DFT results

Compound, Space group, Case, Functional, Remark, Result, lab value
Sr8RuIr3, #221, -, MACE-MPA-0 (machine-learned potential), -, lowest optical phonon at the zone centre (negative if imaginary) 24.12 cm⁻¹, -
cubic Hf3N4, -, "ε_[110] = -3%, uniaxial", GW (G₀W₀@r2SCAN), -, calculated band gap 1.6 eV, "unstrained Hf3N4 (I-43d): band gap 1.8 eV (at an unstated temperature, by x-ray absorption and emission)"
InNbO4, Cmmm, -, r2SCAN, -, energy of formation -2.5 eV per atom, -
BaCaAg4Si4, Cmmm, -, PBEsol, -, density of states within about 0.2 eV of the Fermi level 0.316 states/eV per atom; shear modulus (Hill average) 43.43 GPa; Young's modulus (Hill average) 111.0 GPa; Poisson's ratio (Hill average) 0.278; longitudinal speed of sound in a polycrystal 4.823 km/s; transverse speed of sound in a polycrystal 2.676 km/s, -
Ba2ZnCd, Fm-3m, -, r2SCAN, without LO-TO splitting, top optical phonon 91 cm⁻¹, -
Sr4Sb2O, #107, +2.4% equibiaxial strain in (001), r2SCAN, without LO-TO splitting, top optical phonon 263 cm⁻¹, -
rock-salt SrO, Fm-3m, -, r2SCAN+D4, -, calculated band gap 3.8 eV, band gap 5.7 eV
In2Ga2PAs3, #160, -, HSE06, -, calculated band gap 0.6 eV, -
BeCdSn2Sb4, I-42m, -, r2SCAN, -, density 5.608 g/cm³; mean distance to the nearest neighbour 2.600 Å; lattice constant a 6.356 Å; lattice constant c 12.40 Å; mean distance from Sb to its nearest neighbour 2.461 Å, -
Cd4STe3, #31, -, Stillinger-Weber (force field), -, bulk modulus 46 GPa, -
LaYGaIn, #216, -, LDA, -, volume 25 Å³ per atom, -
Zr2TiCo6Sn3, #71, -, PET-OMat-S (machine-learned potential), -, volume 15 Å³ per atom, -
C2CuN2S2, #14, -, HSE06+D3(BJ), -, volume 17 Å³ per atom, "C2CuN2S2 (P-1): volume 17.25 Å³/atom (300 K, diffraction)"
wurtzite InSb, P63mc, +1.5% uniaxial strain along [0001], PET-OMat-S (machine-learned potential), -, lowest optical phonon at the zone centre (negative if imaginary) 30.62 cm⁻¹, -
ZrNbAs2, P63mc, -, r2SCAN+D3(BJ), -, density of states within about 0.2 eV of the Fermi level 0.508 states/eV per atom, -
ZnCd3SSe2Te, #8, "ε_[010] = +1%, uniaxial", HSE06, -, longest distance from Te to its first shell of neighbours 2.819 Å; mean transverse strain -0.324 %, -
Bi4Te3S3, #31, -, r2SCAN+D3(BJ), -, energy of formation -0.3 eV per atom, -
4H-Ag, #194, +2% equibiaxial strain in (0001), EAM (force field), -, "energy relative to the unstrained cell 7.576 meV/atom; mean in-plane stress, positive in tension 3.350 GPa", -
Fe5Ga, #65, -0.8% equibiaxial strain in (001), HSE06, -, "density of states within about 0.2 eV of the Fermi level 0.295 states/eV per atom; spin polarisation near the Fermi level -27.94 %; largest spin moment on one atom 3.072 μB; energy relative to the unstrained cell 0.847 meV/atom; mean in-plane stress, positive in tension -1.089 GPa", -
PdSn2, Fm-3m, -, HSE06, -, bulk modulus 91 GPa, -
PbGeSTe, Cm, -, TASK, -, mean electron mass 0.23 electron masses, -
Rb2Au2HfS4, #21, -, HSE06, -, calculated smallest direct gap 2.274 eV, -
RbCu3Se2, #164, -, HSE06, -, energy of formation -0.6 eV per atom, -
In2BP3, I-4m2, -, AM05, -, calculated smallest direct gap 0.353 eV, -